tetragonal GdSeF (P4/nmm) was studied in B3LYP, where its calculated energy band gap equals 2.0 eV. cubic magnesium copper carbide Mg₂Cu₆C (Fm-3m) was studied in SCAN+rVV10, where its calculated energy band gap equals 0.0 eV. 1T-hafnium diselenide (uniaxial [0001] strain of +1%) was studied in r2SCAN+D3(BJ) (remark: doubtful: two programs disagree under rev-vdW-DF2), where its calculated energy band gap equals 0.8 eV. In the lab, HfSe2 (P-3m1) shows a band gap of 1.13 eV (n-type). Within TM, rhombohedral ordered Sc₀.₅Ga₀.₅N (R-3m) is found to have a calculated energy band gap of 1.5 eV. tetragonal beryllium zinc selenide BeZnSe₂ (P-4m2) was studied in SOGGA, where its calculated energy band gap equals 2.4 eV. Within HSE12s, orthorhombic intermetallic Mg₂Sc₂Ni (Fmmm) is found to have a calculated energy band gap of 0.0 eV. Within r2SCAN+SOC, Pd4CuAuSn4 (C2/m) is found to have a calculated energy band gap of 0.0 eV. Rb2NbSeCl5 (I4mm) (at 2 GPa) was studied in HSEsol, where its calculated energy band gap equals 2.4 eV. AlCl2I (C2/m) (on the lattice of GaCl2I) was studied in GW (G₀W₀@PBE), where its calculated energy band gap equals 6.3 eV. wurtzite beryllium telluride ((11-20) in-plane biaxial strain of +1.5%, no out-of-plane cell relaxation) was studied in GW (G₀W₀@r2SCAN), where its calculated energy band gap equals 3.2 eV. When unstrained BeTe (F-43m) is measured, the band gap is 2.8 eV (indirect). monoclinic copper lead arsenide CuPb₂As₃ (Cc) (-1.5% equibiaxial strain in (010)) was studied in HSE06, where its calculated energy band gap equals 0.0 eV. BaZnSn (Cmcm) was studied in SOGGA, where its calculated energy band gap equals 0.0 eV. tetragonal barium strontium tin oxide BaSr₃Sn₄O₁₂ (P4/mmm) was studied in HSE06, where its calculated energy band gap equals 2.9 eV. Within HSE06, tetragonal barium magnesium antimonide BaMg₂Sb₂ (I4/mmm) (same cell size and shape as BaMg₂Bi₂) is found to have a calculated energy band gap of 1.0 eV. orthorhombic Mg₂ZnCdPt₂O₈ (Imm2) (uniaxial [010] strain of -0.5%) was studied in HSE06, where its calculated energy band gap equals 2.7 eV. Within PBEsol, wurtzite aluminum arsenide (P6₃mc) is found to have a calculated energy band gap of 1.6 eV. In the lab, AlAs (F-43m) shows a band gap of 2.2 eV (298 K). monoclinic KInSTe (Cc) (same cell size and shape as AgInSTe) was studied in r2SCAN, where its calculated energy band gap equals 1.7 eV. cubic IrPTe (P2₁3) (same cell size and shape as IrAsTe) was studied in HSE06, where its calculated energy band gap equals 1.8 eV. Within r2SCAN+SOC, rhombohedral intermetallic BaAgZn₂ (R3m) is found to have a calculated energy band gap of 0.0 eV. Gd2O2S (P-3m1) (on the lattice of Er2O2S) was studied in HSE06, where its calculated energy band gap equals 3.9 eV. When unstrained Gd2O2S (P-3m1) is measured, the optical gap is 4.6 eV (roughly, at an unstated temperature). tetragonal intermetallic MgGa₃ (P4/mmm) was studied in HSE06, where its calculated energy band gap equals 0.0 eV. Within GLLB-SC, wurtzite gallium(III) nitride is found to have a calculated energy band gap of 3.2 eV. In the lab, GaN (P63mc) shows a band gap of 3.4 eV (wurtzite, at Γ). tetragonal intermetallic V₄PdZn (P4/mmm) (same cell size and shape as V₄NiZn) was studied in HSE06, where its calculated energy band gap equals 0.0 eV. Within r2SCAN+D3(BJ)-ATM, Cs2RbTlCl4 (I4/mmm) (+1% uniaxial strain along [001]) is found to have a calculated energy band gap of 4.4 eV.